Simulation summary

vdW-DF2 predicts that Sn3Si4 (R3m) (remark: doubtful: it includes the strain energy of another functional's geometry) has a heat of formation of 0.32 eV/atom.
PET-MAD-S 1.6+D3(BJ) (machine-learned potential) predicts that ZrS3 (P2_1/m) has a K_0 of 38 GPa.
PBEsol gives a (010) slab of lautite (CuAsS) (Pnma) (7.5 Å film) a surface energy σ of 0.51 J m-2.
MACE-MPA-0+D3(BJ) (machine-learned potential) gives a neutral Li-on-In antisite in LiInO2 (I41/amd) (under +1.2% of biaxial strain in the (001) plane, 32-atom cell, from the pure elements) an E_f of 2.54 eV.
PBEsol predicts that ordered Ge0.25Si0.75 (C2/m) has a length of lattice vector a of 12.88 Å, a unit-cell edge length b of 3.891 Å, a lattice constant c of 6.731 Å, a density of 3.137 g/cm^3, a mean nearest-neighbor separation of 2.364 Å and an angle between the a and c axes of the conventional cell of 100.0 deg.
PBEsol gives the (010) surface of W3Mo2 (Fmmm) (8.9 Å film) a mean nearest-neighbor separation of 2.660 Å, a vertical distance between the film's topmost and bottommost nuclei of 6.553 Å and a min. internuclear distance of 2.649 Å.
PBE+D3(BJ) predicts that an ultrathin sheet of SnSSe (P3m1) (3 layers) (remark: doubtful) has an electron affinity χ of 5.20 eV.
PBEsol predicts that CsLiCrO4 (110) (F-43m) (14.5 Å film) (remark: doubtful) has a valence band maximum below the vacuum level of 6.30 eV.
PET-MAD-S 1.6 (machine-learned potential) predicts that HfTiN2 (P4/mmm) has a volume of 10.7 Å3/atom.
PBEsol gives wurtzite SnC (11-20) (P6_3mc) (10.7 Å film, hydrogen-capped) a valence band maximum below the vacuum level of 4.54 eV.
PBE predicts that Mn3ZnCo2Ga2N2 (Fmmm) (remark: doubtful) has a mean density of states in a window of roughly ±0.4 eV centred on E_F of 0.799 states/eV per atom, a spin polarization around the Fermi energy of 21.14 % and a largest on-site spin moment of 2.285 Bohr magnetons.
r2SCAN gives trirutile MgBi2O6 (100) (4.9 Å film) an electron affinity χ of 6.98 eV.
r²SCAN+rVV10 predicts that nickel replacing platinum in Pt2Ga3 (P-3m1) (1 in 12) has a mean density of states in a window of roughly ±0.4 eV centred on E_F of 0.212 states/eV per atom.
PBE predicts that Si substituting for As in Nb4AsP3 (Pmm2) (1 in 4) has a mean density of states in a window of roughly ±0.4 eV centred on E_F of 0.328 states/eV per atom.
PBE predicts that Na4BrF3 (Pm-3m) has a density of 2.686 g/cm^3, a mean nearest-neighbor separation of 2.606 Å, a length of lattice vector a of 5.211 Å, an average bond length from F to its 6 closest atoms of 2.606 Å and an average bond length from Br to its 6 closest atoms of 2.606 Å.
AM05 gives CoPt2Ni (Pmmm) (remark: doubtful: it includes the strain energy of another functional's geometry) a heat of formation of -0.07 eV/atom.
SevenNet-0 (machine-learned potential) gives rock salt YN (110) (Fm-3m) (8.7 Å film) a surface energy σ of 1.96 J m-2.
HSE06@PBE predicts that 2H-AlP (11-20) (9.7 Å film) has a calculated E_g of 2.68 eV. Experimentally, bulk AlP (F-43m) has a band gap of 2.45 eV (300 K, indirect absorption edge).
PBEsol predicts that FeB-type TiSi (001) (Pnma) (14.9 Å film) has a surface energy σ of 2.71 J m-2.
PET-OMat-S+D3(BJ) (machine-learned potential) predicts that ordered GaTe0.5Se0.5 (R3m) has a volume of 27.2 Å3/atom.
HSE06@PBE gives a sheet of W2S3Se (Pm) (2 layers) (remark: doubtful) an electron affinity χ of 3.20 eV.
r²SCAN+rVV10 gives Zr2NbCN2 (010) (Imm2) (9.0 Å film) (remark: doubtful) a mean density of states in a window of roughly ±0.2 eV centred on E_F of 0.342 states/eV per atom.
r2SCAN gives Cu3Au-type Cu3Pt a mean density of states in a window of roughly ±0.4 eV centred on E_F of 0.379 states/eV per atom.
r2SCAN gives Sc2Al2SiO8 (C2/m) (remark: doubtful) a m_e* of 2.07 m_e.
rVV10 gives the (11-20) surface of LiCuClBr (P3m1) (15.5 Å film) (remark: doubtful: it includes the strain energy of another functional's geometry) a surface energy σ of 0.22 J m-2.
PBEsol predicts that neutral antisite palladium on the nickel sublattice in PdNiSi2 (Pmn2_1) (32-atom cell, from the pure elements) has an E_f of -0.19 eV.
PBEsol predicts that the (11-20) surface of Si2CGe (R3m) (6.9 Å film) has a mean density of states in a window of roughly ±0.2 eV centred on E_F of 0.291 states/eV per atom.
PBE gives Pb substituting for Na (site 1 of 4) in Na6Cl5Br (P2/m) (1 in 12) a length of lattice vector a of 5.780 Å, a unit-cell edge length b of 5.762 Å, a lattice constant c of 9.569 Å, an average distance from the impurity site to the 6 nearest atoms of 3.134 Å and a relative change in mean atomic volume of 5.328 %.
HSE06 gives Al3P2As (11-20) (P3m1) (5.9 Å film) an electron affinity χ of 4.93 eV.
r2SCAN gives nitrogen replacing oxygen (site 4 of 4) in BaSrTi2O6 (P4mm) (16.7% N) a total magnetization of the cell of 1 Bohr magnetons.
PBE predicts that Mo2Co (101) (I4/mcm) (5.5 Å film) has a calculated E_g of 0.00 eV.
HSE06@PBE predicts that LiCaP (10-10) (P-62m) (12.0 Å film) has a calculated E_g of 1.57 eV.